{"formula": "Fe3Ta2Sc", "sg": "No. 123", "xc": "PET-OMat-S (machine-learned potential)", "average volume per atom [A^3/atom]": 15}
{"formula": "LuGeNO2", "sg": "No. 74", "xc": "HSE06+BSE", "refractive index at 589 nm including excitonic effects": 2.385}
{"formula": "AgCuGa2Se4", "sg": "I-42m", "xc": "r2SCAN+D3(BJ)-ATM", "average volume per atom [A^3/atom]": 23}
{"formula": "Ta2Nb", "sg": "No. 227", "case": "constrained to the ZrTa2 lattice", "xc": "DFT-r2SCAN", "nearest-neighbor distance averaged over all atoms [Å]": 2.936, "mean distance between the niobium site and the 16 closest atoms [Å]": 3.291}
{"formula": "CoRuZrP2", "sg": "No. 119", "xc": "HISS+SOC", "calculated energy band gap [eV]": 0.0}
{"formula": "AgPtScMg", "sg": "No. 216", "xc": "PET-OMAD-S (machine-learned potential)", "longitudinal wave speed cL in a polycrystal [km/s]": 4.155, "polycrystalline transverse sound velocity [km/s]": 2.012, "Debye temperature derived from elastic moduli [K]": 261.0}
{"formula": "Zn2MgAsClI2", "sg": "No. 6", "xc": "Hartree-Fock", "remark": "doubtful: it includes the strain energy of another functional's geometry", "excess enthalpy over a mechanical mixture of Pm Zn3AsClI2 and Pm Mg3AsClI2 [meV/atom]": -35.62}
{"formula": "CuCaSrBa2", "sg": "No. 123", "xc": "DFT-r2SCAN", "E_f [eV per atom]": 0.0}
{"formula": "Al2GaScN4", "sg": "No. 111", "case": "uniaxial strain ε = -1.5% along [001]", "xc": "WC", "calculated minimum direct energy gap [eV]": 3.269}
{"formula": "MgSrBaAs2", "sg": "No. 36", "case": "at 0.5 GPa", "xc": "DFT-PBEsol", "average volume per atom [A^3/atom]": 29}
{"formula": "AlB2PAs2", "sg": "No. 44", "case": "uniaxial strain ε = +2% along [010]", "xc": "DFT-HSE06", "calculated minimum direct energy gap [eV]": 1.952}
{"formula": "Mg2In", "sg": "Pmmn", "xc": "r2SCAN+rVV10", "N(E) within ~0.2 eV of EF [states/eV per atom]": 0.335}
{"formula": "NiHf6Ge2", "sg": "No. 189", "xc": "DFT-PBEsol", "remark": "without LO-TO splitting", "highest phonon wavenumber at q = 0 (without LO–TO splitting) [1/cm]": 224}
{"formula": "La3In2", "sg": "Immm", "xc": "BLYP", "remark": "doubtful: it relaxed to a cell whose proportions differ from the given one's by over 8%", "E_f [eV per atom]": -0.4}
{"formula": "TlKF2", "sg": "R-3m", "xc": "PBEsol+D3(BJ)", "K0 [GPa]": 41}
{"formula": "Al2CuLiSe4", "sg": "No. 121", "xc": "DFT-PBEsol", "remark": "without LO-TO splitting", "highest phonon wavenumber at q = 0 (without LO–TO splitting) [1/cm]": 407}
{"formula": "ZnCdMg2Te2Se2", "sg": "No. 25", "xc": "GW (G0W0 from HSE06)", "calculated energy band gap [eV]": 2.7}
{"formula": "Mo2TiWTe8", "sg": "No. 25", "xc": "DFT-PBEsol", "remark": "doubtful: it includes the strain energy of another functional's geometry", "E_f [eV per atom]": -0.2}
{"formula": "Zn2Hg2CdS5", "sg": "No. 119", "xc": "DFT-r2SCAN", "lowest Γ-point phonon frequency excluding acoustic modes (imaginary reported as negative) [1/cm]": 21.68}
{"formula": "ZrTi3", "sg": "No. 187", "observed": "Ti0.75Zr0.25 (alloy, α (hcp), P63/mmc): band gap 0 eV (a metal, no gap)", "xc": "DFT-HSE06", "calculated energy band gap [eV]": 0.0}
{"formula": "TiSiC2", "sg": "R3m", "xc": "rSCAN", "mh* (harmonic average over directions) [m₀]": 1.368}
{"formula": "W8Hg", "sg": "I4/mmm", "xc": "DFT-r2SCAN", "remark": "without LO-TO splitting", "highest phonon wavenumber at q = 0 (without LO–TO splitting) [1/cm]": 214}
{"formula": "bismuth tungstate", "sg": "No. 41", "case": "uniaxial strain ∥ [010]: -2.25%, transverse dimensions constant", "observed": "unstrained Bi2WO6 (orthorhombic Aurivillius, Pca21): highest zone-centre phonon 816 cm⁻¹ (powder, 300 K, Raman)", "xc": "DFT-r2SCAN", "remark": "without LO-TO splitting", "highest phonon wavenumber at q = 0 (without LO–TO splitting) [1/cm]": 996}
{"formula": "AlGa2PSb2", "sg": "No. 156", "case": "uniaxial strain ε = -1.5% along [1-100]", "xc": "DFT-r2SCAN", "N(E) within ~0.2 eV of EF [states/eV per atom]": 0.024, "elastic strain energy [meV/atom]": 1.718, "σ (uniaxial, tension positive) [GPa]": -1.415}